Calculated properties

Crystal  Symmetry  System  Theory  Remark  Result  observed
(0 1 0) PbSn5Te6 surface  C2/m, No. 12  film 13.4 angstroms in thickness  PET-OMat-S (machine-learned potential)  -  surface energy σ 0.2 J m-2  -
(1 0 0) calcium peroxide surface  Pna2_1, No. 33  film 3.5 angstroms in thickness  TM  -  E_vac − E_CBM 2.2 eV  -
BaSrTe2  P4/mmm  (110) surface, 13.6 Å film  rev-vdW-DF2  -  ionization potential 4.5 eV  -
Cs2LuAgCl6  Fm-3m, No. 225  V_Cl×, calculated in a cell of 40 atoms  RS-DDH  doubtful  theoretical widest gap in the density of states around E_F 2.724 eV  -
Ta4MoS3Se7  Cm, No. 8  Cl_S (site 1 of 3), 1 out of 9  HSE06+D3(BJ)  -  substitution energy E_sub -0.5 eV  -
Ta4NbPt  Amm2, No. 38  -  MACE-MPA-0 (machine-learned potential)  -  bulk modulus B_0 224 GPa  -
(1 1 0) FrInO2 surface  I-42d, No. 122  film 6.7 angstroms in thickness  HISS  -  theoretical electronic band gap 3.4 eV  -
HfW3Mo4N8  Pm, No. 6  -  HSE12  -  density of states N(E) averaged over approximately E_F ± 0.4 eV 0.246 states/eV per atom  -
CaYAuGe  F-43m  Ga substituting for Ge, 1 in 8  PBEsol  -  substitution energy E_sub 0.2 eV  -
Ti5V7  P-3m1, No. 164  -  PET-OMat-S (machine-learned potential)  -  average volume per atom 15 Å3/atom  -
La4Co2PdAuC2  I4/mmm, No. 139  -  r2SCAN  -  average volume per atom 21 Å3/atom  -
(1 1 0) strontium pyrotantalate surface  C2/m, No. 12  film 5.6 angstroms in thickness  vdW-DF3-opt1  doubtful: it includes the strain energy of another functional's geometry  surface energy σ 0.8 J m-2  -
Mg2TiIr5B2  P4/mbm  Pt substituting for Ir (4-fold site), 1 in 20  r²SCAN+SOC  doubtful: it includes the strain energy of another functional's geometry  substitution energy E_sub 0.1 eV  -
(0 1 0) HgSnS surface  P2_1/m, No. 11  film 9.9 angstroms in thickness  PBEsol  -  surface energy σ 0.3 J m-2  -
Ti4Nb4Zn  I4/mmm, No. 139  Nb_Ti×, calculated in a cell of 27 atoms  optB88-vdW  -  density of states N(E) averaged over approximately E_F ± 0.4 eV 1.199 states/eV per atom  -
In3GaP4  I-42m  (100) surface, 11.5 Å film  HSE06  -  theoretical minimum direct band gap 1.905 eV  In0.75Ga0.25P (P63mc): band gap = 1.6 eV (nanostructure, 10 K, photoluminescence assigned to band-to-band emission)
SrAl2Te4  I422  (100) surface, 16.4 Å film  HSE06  -  theoretical electronic band gap 2.5 eV  -
(11-20) CoAuAgSn2 surface  P3m1, No. 156  film 6.5 angstroms in thickness  HSE03  -  net spin moment 0.4 μ_B/atom  -
ScCo6Ge6  P6/mmm  (10-11) surface, 3.8 Å film  PBEsol  -  workfunction 4.6 eV  -
ordered Mg0.25Zn0.75S0.5Te0.25Se0.25  Pm, No. 6  -  evGW0@r²SCAN  -  theoretical electronic band gap 2.7 eV  -
alpha-GeTe  R3m  -  HSE06  -  theoretical widest gap in the density of states around E_F 0.729 eV; theoretical energy gap between occupied and unoccupied states 0.729 eV  band gap = 0.6 eV (distorted rock salt)
ordered AlAs0.4Sb0.6  Cm, No. 8  -  MS2  doubtful  CBM effective mass 0.38 m₀  -
ordered InP0.4As0.4Sb0.2  Cm, No. 8  V_In× (next to 2 As and 2 P), calculated in a cell of 30 atoms  r2SCAN  -  mean radial shift ⟨Δr⟩ of the defect's first neighbours (negative if inward) -0.198 Å; largest host-atom relaxation distance 0.292 Å  -
Sr2Cu3AuSn4  P1, No. 1  -  WC  doubtful: it includes the strain energy of another functional's geometry  mixing energy relative to SrCu2Sn2 and SrAu2Sn2 in the C2/m structure -0.745 meV/atom  -
TiMo3S2Se6  Cm, No. 8  As_S (next to 3 Mo), 1 out of 4  rVV10  -  substitution energy E_sub 1.8 eV  -
(11-20) Tl2MnSnCl6 surface  R-3, No. 148  film 11.1 angstroms in thickness  BEEF-vdW  not the ground state  E_vac − E_CBM 3.9 eV  -
Sc10In3Sb3  P-62m, No. 189  V_Sb×, 32-atom supercell, referenced to the pure elements  AM05  doubtful: it includes the strain energy of another functional's geometry  formation energy E_f 4.2 eV  -
KCr5S8  C2/m  neutral S vacancy (site 2 of 4), 28-atom cell  r²SCAN+rVV10  not the ground state  net spin magnetization integrated over the cell 30 μB; largest local spin magnetic moment μ_spin 2.933 μB  -
chalcopyrite silver aluminum telluride  -  Hg_Ag, 1 out of 8  r2SCAN  doubtful  theoretical widest gap in the density of states around E_F 0.984 eV  undoped AgAlTe2 (chalcopyrite, I-42d): band gap = 2.27 eV (300 K)
ThCr2Si2-type BaRu2As2  I4/mmm  (101) surface, 7.8 Å film  PBEsol  -  surface energy σ 1.4 J m-2  -
MnFe2Ni  P4mm, No. 99  -  r2SCAN  -  density of states N(E) averaged over approximately E_F ± 0.2 eV 0.702 states/eV per atom; average band velocity magnitude at E_F 3.228 10⁵ m/s; spin polarization P close to the Fermi level -21.31 %; largest local spin magnetic moment μ_spin 3.018 μB  -
GaAl6P3As4  C2/m  Be substituting for Al (next to 5 As and 1 P), 1 in 18  PET-OMAD-S (machine-learned potential)  -  substitution energy E_sub 1.0 eV  -